Calculated properties

PBEsol predicts that substitutional Sr on the Ba site (Sr_Ba) (6-fold site) in rhombohedral Ba3SeO6 (R-3, #148) (sublattice concentration 1/9) has a computed widest gap near the Fermi level of 2.775 eV and a computed gap between filled and empty levels of 2.775 eV.
HSE06 gives Mg2Cu4Si2S2SbTe5 (P1) (close pair) a computed widest gap near the Fermi level of 1.001 eV and a computed gap between filled and empty levels of 0.157 eV.
DD-RSH-CAM predicts that substitutional Co on the Sc site (Co_Sc) in perovskite ScYO3 (sublattice concentration 1/8) has a computed widest gap near the Fermi level of 6.694 eV and a computed gap between filled and empty levels of 6.694 eV. In experiments on ScYO3 (amorphous), the band gap is 6.0 eV (film).
r2SCAN+D3(BJ) predicts that substitutional Hg on the Ga site (Hg_Ga) (site 3 of 3) in hexagonal Ga3InTe4 (P63mc, #186) (sublattice concentration 1/18) has a computed widest gap near the Fermi level of 0.310 eV and a computed gap between filled and empty levels of 0.000 eV.
HISS predicts that BaGdAuSe3 (Cmcm) (remark: doubtful: the step to a band edge, which was taken from another method's bands, may not hold here) has a computed widest gap near the Fermi level of 2.200 eV and a computed gap between filled and empty levels of 2.200 eV.
HSE06 predicts that tetragonal Ga4InBAs6 (P-4m2, #115) has a computed widest gap near the Fermi level of 0.953 eV and a computed gap between filled and empty levels of 0.953 eV.
r2SCAN predicts that substitutional C on the S site (C_S) in tetragonal SnS2 (I41/amd, #141) (sublattice concentration 1/16) has a computed widest gap near the Fermi level of 0.575 eV and a computed gap between filled and empty levels of 0.575 eV. As measured, undoped SnS2 (hexagonal, P-3m1) has a band gap of 2.3 eV.
HSE06 gives substitutional Ga on the Si site (Ga_Si) in chalcopyrite ZnSiAs2 (with 25% gallium) a computed widest gap near the Fermi level of 1.637 eV and a computed gap between filled and empty levels of 0.000 eV. Measurements on undoped ZnSiAs2 (I-42d) find a band gap of 1.7 eV.
r2SCAN+rVV10 gives substitutional Pb on the Ga site (Pb_Ga) in monoclinic Ga2Cu2S3Te (C2, #5) (sublattice concentration 1/8) (remark: doubtful: the moment doesn't fit the electron count, so bands are partly filled on this k-mesh) a computed widest gap near the Fermi level of 0.921 eV and a computed gap between filled and empty levels of 0.000 eV.
HSE06 predicts that rhombohedral AgRb5Sb2 (R-3m, #166) has a computed widest gap near the Fermi level of 1.246 eV and a computed gap between filled and empty levels of 1.246 eV.
PBEsol predicts that M-type TaGdO4 has a computed widest gap near the Fermi level of 3.447 eV and a computed gap between filled and empty levels of 3.447 eV.
HISS gives substitutional Sb on the Se site (Sb_Se) (site 5 of 6) in triclinic ZnRb2P2Se6 (P-1, #2) (sublattice concentration 1/24) (remark: doubtful) a computed widest gap near the Fermi level of 1.662 eV.
HSE06 predicts that a neutral Zn monovacancy (V_Zn) (site 2 of 3) in monoclinic Zn3Cd2Mg3O8 (Cm, #8) (32-atom supercell) has a computed widest gap near the Fermi level of 1.563 eV, a computed gap between filled and empty levels of 0.328 eV, a net spin moment of the cell of 2 μB and a largest spin moment on one atom of 0.468 μB.
SG4 gives a neutral As monovacancy (V_As) in tetragonal In2CdSiAs4 (I-42m, #121) (32-atom supercell) a computed widest gap near the Fermi level of 0.258 eV and a computed gap between filled and empty levels of 0.000 eV.
HSE06 gives orthorhombic Ti3Ba4O10 (Fmm2, #42) a computed widest gap near the Fermi level of 3.840 eV and a computed gap between filled and empty levels of 3.840 eV.
HSE06 gives ilmenite-type NbLiO3 (R-3, #148) a computed widest gap near the Fermi level of 5.622 eV and a computed gap between filled and empty levels of 5.622 eV. As measured, NbLiO3 (R3c) has a band gap of 4.0 eV (approximate).